tetragonal Zr2Si (I4/mmm, tetragonal), (100) surface, 9.7 Å film / rVV10 / theoretical E_gap: 0.00 eV; vs experiment: bulk Zr2Si (tetragonal, I4/mcm): band gap = 0 eV (metallic, no gap)
orthorhombic HfTi2Mo9 (Immm, orthorhombic) / HSE06 / volume per atom: 15.8 Å^3/atom
IrNiO4, (010) film, about 12 Å thick ({110} on the underlying tetragonal axes), with C for the outermost O / r2SCAN (remark: doubtful: the cell isn't fully relaxed) / density of states within about 0.2 eV of the Fermi energy: 0.443 states/eV per atom / spin polarization P close to the Fermi level: 17.96 % / largest atomic spin magnetic moment: 1.413 Bohr magnetons
monoclinic Co3Pt2Cu7 (P2/m, monoclinic) / PBEsol / density of states within about 0.4 eV of the Fermi energy: 0.782 states/eV per atom / spin polarization P close to the Fermi level: -52.95 % / largest atomic spin magnetic moment: 1.753 Bohr magnetons / ΔH_mix relative to Co5Cu7 (Cmmm) and Pt5Cu7 (Cmmm): -30.81 meV per atom
tetragonal CoNi2AgAl4 (P4/mmm, tetragonal), neutral Ag vacancy (VAg), 32-atom cell / r2SCAN / density of states within about 0.4 eV of the Fermi energy: 0.337 states/eV per atom / spin polarization P close to the Fermi level: -11.60 % / largest atomic spin magnetic moment: 1.146 Bohr magnetons
trigonal BaRhO6I (P312, trigonal), neutral interstitial Rh (Rh_i), 27-atom cell / DD-RSH-CAM / theoretical maximum gap around the Fermi energy: 2.687 eV / theoretical HOMO-LUMO energy gap ΔEHL: 2.687 eV / total spin magnetic moment of the cell: 1 Bohr magnetons / largest atomic spin magnetic moment: 0.589 Bohr magnetons
BaPdInSn2 (I4mm), (100) surface, 9.7 Å film / PBEsol / work function φ: 3.64 eV
tetragonal Zr4Ag4Si5Ge3 (I-42m, tetragonal) / PET-OMAD-S (machine-learned potential) / K0: 120 GPa
NbVRu2 (P4/mmm), (110) surface, 8.2 Å film / LDA (remark: doubtful: it includes the strain energy of another functional's geometry) / surface formation energy: 3.02 J/m^2
Cu2CdSiS4 (Pmn21), Rh substituting for Cu, 1 in 8 / HSE06 / theoretical maximum gap around the Fermi energy: 1.848 eV / theoretical HOMO-LUMO energy gap ΔEHL: 1.848 eV / total spin magnetic moment of the cell: 2 Bohr magnetons / largest atomic spin magnetic moment: 1.326 Bohr magnetons; vs experiment: undoped Cu2CdSiS4 (Pmn21): band gap = 2.52 eV (powder, UV/Vis/NIR diffuse reflectance)
Mo2V2S5Te3 (P3m1), neutral Mo vacancy (next to 6 S), 36-atom cell, from the pure elements / r2SCAN (remark: doubtful: it includes the strain energy of another functional's geometry) / E_f: 5.55 eV
monoclinic CaV2O6 (C2/m, monoclinic), Re at the vanadium position (Re_V), 16.7% Re / TPSS / largest atomic spin magnetic moment: 0.732 Bohr magnetons
monoclinic LiCaGaN2 (P21/c, monoclinic), (010) surface, 3.4 Å film / r2SCAN / electron affinity: 2.47 eV
tetragonal RaCrS2 (P4/nmm, tetragonal), (100) surface, 9.2 Å film / HSE06 / ionisation energy: 3.67 eV
hexagonal SrCaNI (P63mc, hexagonal), Te at the I position (TeI), 1 in 8 / optB86b-vdW (remark: doubtful: the moment doesn't fit the electron count, so bands are partly filled on this k-mesh) / total spin magnetic moment of the cell: 0.555 Bohr magnetons / largest atomic spin magnetic moment: 0.122 Bohr magnetons
orthorhombic Na4TlI5 (Immm, orthorhombic), (010) surface, 13.2 Å film / HISS+SOC (remark: doubtful: the step to a band edge, which was taken from another method's bands, may not hold here) / theoretical E_gap: 3.87 eV